Computed values

trigonal I6Pb2Zn (P-31m) (using the Pb2CdI6 cell parameters) was studied in GW (G0W0 from r2SCAN), where its calculated direct band gap equals 3.611 eV.

As measured, unstrained CuGaO2 (Pna21) has a band gap of 1.47 eV (powder, diffuse reflectance absorption edge). Within GW (G0W0 from PBEsol), alpha-CuGaO2 (biaxial ε_∥ = +0.5%, (10-10) plane) is found to have a calculated direct band gap of 3.028 eV.